DFT results

According to MACE-MPA-0+D3(BJ) (machine-learned potential), cubic NiScLiGe (space group F-43m, No. 216) has a V/N of 13 Å³ per atom.
At the PET-OMat-S (machine-learned potential) level, orthorhombic FeCaSrBaO5 (space group Imm2, No. 44) shows a V/N of 15 Å³ per atom.
According to GGA-PBEsol, tetragonal Ga2In2BAs5 (space group I-4m2, No. 119) has a V/N of 23 Å³ per atom.
According to GGA-PBEsol, hexagonal TaBe2 (space group P6/mmm, No. 191) has a V/N of 11 Å³ per atom.
At the HSE level, Ga2AlBSb4 (space group P3m1) shows a V/N of 26 Å³ per atom.
According to r²SCAN, NaRa2O6Br (space group Fm-3m) has a V/N of 15 Å³ per atom.
At the r²SCAN+D3(BJ) level, trigonal PdO2 (space group P-3m1, No. 164) shows a V/N of 11 Å³ per atom.
According to r²SCAN, trigonal Ge3C (space group P3m1, No. 156) has a V/N of 19 Å³ per atom.
At the HSE level, rhombohedral Cd3SnSSe3 (space group R3m, No. 160) (at 1 GPa) shows a V/N of 23 Å³ per atom.
According to MACE-MPA-0 (machine-learned potential), Sc2HfCu (space group P4/mmm) has a V/N of 20 Å³ per atom.
Measurements on BaCu2O2 (I41/amd) find a volume of 16.48 Å³/atom (diffraction). At the GGA-PBEsol level, BaCu2O2 (space group I41/amd) shows a V/N of 16 Å³ per atom.
Measurements on Pt3Zn (Pm-3m) find a volume of 14.75 Å³/atom (diffraction). According to r²SCAN+rVV10, L12 Pt3Zn (space group Pm-3m, No. 221) has a V/N of 15 Å³ per atom.